ZnPbSSe [R3m, rhombohedral] by SevenNet-0 (machine-learned potential) (remark: doubtful: it relaxed to a cell whose proportions differ from the given one's by over 8%; without LO-TO splitting) -> highest Γ-point phonon frequency 227 cm⁻¹
Sr3Hf2NbO9 [P4/mmm] by SevenNet-0 (machine-learned potential) (remark: without LO-TO splitting) -> highest Γ-point phonon frequency 697 cm⁻¹
ScGaAl2N4 [P2/m, monoclinic] by DFT (PBEsol) (remark: without LO-TO splitting) -> highest Γ-point phonon frequency 715 cm⁻¹
LuScSi2O7 [C2] by MACE-MPA-0 (machine-learned potential) (remark: without LO-TO splitting) -> highest Γ-point phonon frequency 1064 cm⁻¹
B2 MgAu [Pm-3m, cubic] by PW91 (remark: without LO-TO splitting) -> highest Γ-point phonon frequency 187 cm⁻¹
SnGe [P63mc], +1.2% biaxial strain in the (11-20) plane by DFT-LDA (remark: without LO-TO splitting) -> highest Γ-point phonon frequency 239 cm⁻¹
Al3P2As [P3m1, trigonal] by MACE-MPA-0 (machine-learned potential) (remark: without LO-TO splitting) -> highest Γ-point phonon frequency 430 cm⁻¹
ZrW4N5 [I4/m, tetragonal] by MACE-MPA-0 (machine-learned potential) (remark: without LO-TO splitting) -> highest Γ-point phonon frequency 575 cm⁻¹
InGa5As6 [P3m1], -3% uniaxial strain along [0001] by GFN1-xTB (tight binding) (remark: without LO-TO splitting) -> highest Γ-point phonon frequency 271 cm⁻¹
Sn2CGe [P-4m2] by PET-OMAD-S (machine-learned potential) (remark: without LO-TO splitting) -> highest Γ-point phonon frequency 488 cm⁻¹
hcp ruthenium, (0001) biaxial strain, ε = +1% by CHGNet 0.3.0 (machine-learned potential) (remark: without LO-TO splitting) -> highest Γ-point phonon frequency 127 cm⁻¹
Pb3In2O5F2 [I4/mmm, tetragonal] by SevenNet-l3i5 (machine-learned potential) (remark: without LO-TO splitting) -> highest Γ-point phonon frequency 601 cm⁻¹
Th3Al2 [P4/mbm] by DFT (PBEsol) (remark: without LO-TO splitting) -> highest Γ-point phonon frequency 321 cm⁻¹
Hf2Ti2AlN5 [Imm2, orthorhombic] by MACE-MPA-0 (machine-learned potential) (remark: without LO-TO splitting) -> highest Γ-point phonon frequency 564 cm⁻¹
zincblende gallium phosphide, strained +1.5% in shear between [110] and [001] by PBE+D3(BJ) (remark: without LO-TO splitting) -> highest Γ-point phonon frequency 362 cm⁻¹; vs experimental value: unstrained GaP (zincblende, F-43m): highest zone-centre phonon 365 cm⁻¹ (quoted experimental phonon frequency)
CsCl-type ruthenium aluminide by DFT (PBE) (remark: without LO-TO splitting) -> highest Γ-point phonon frequency 305 cm⁻¹
InGa3N2Sb2 [Cm, monoclinic] by MACE-MPA-0 (machine-learned potential) (remark: without LO-TO splitting) -> highest Γ-point phonon frequency 434 cm⁻¹
HfZrGeSiO8 [P-1, triclinic] by PET-MAD-S 1.6 (machine-learned potential) (remark: without LO-TO splitting) -> highest Γ-point phonon frequency 846 cm⁻¹
Cs2PbZnBr6 [I4/m, tetragonal] by PET-OMat-S+D3(BJ) (machine-learned potential) (remark: without LO-TO splitting) -> highest Γ-point phonon frequency 171 cm⁻¹
HgZnS2 [P3m1, trigonal] by DFT-LDA (remark: without LO-TO splitting) -> highest Γ-point phonon frequency 360 cm⁻¹
In2Ga2SeTe3 [Fmm2, orthorhombic], (001) biaxial strain, ε = +1.2% by DFT (PBE) (remark: without LO-TO splitting) -> highest Γ-point phonon frequency 231 cm⁻¹
HfTiV2O8 [Cm, monoclinic] by PET-OMat-S (machine-learned potential) (remark: without LO-TO splitting) -> highest Γ-point phonon frequency 798 cm⁻¹
zincblende aluminum antimonide, (111) biaxial strain, ε = +2% by DFT (PBEsol) (remark: without LO-TO splitting) -> highest Γ-point phonon frequency 307 cm⁻¹; vs experimental value: unstrained AlSb (F-43m): highest zone-centre phonon 319 cm⁻¹ (infrared reststrahlen reflectivity)
Cd5Se4Te [Imm2, orthorhombic] by optB88-vdW (remark: without LO-TO splitting) -> highest Γ-point phonon frequency 186 cm⁻¹